crystal, symmetry, system, method, remark, result, experimental value
Mg2Si, "Fm-3m, no. 225", -1.5% (001) biaxial strain, DFT (PBEsol), without LO-TO splitting, highest zone-center phonon frequency 293 cm⁻¹, unstrained Mg2Si (Fm-3m): highest zone-centre phonon = 267 cm⁻¹ (at 300 K)
TiSi3C4, "P-4m2, no. 115", +2% (001) biaxial strain, DFT (r2SCAN), -, mean electron effective mass 0.38 electron masses, -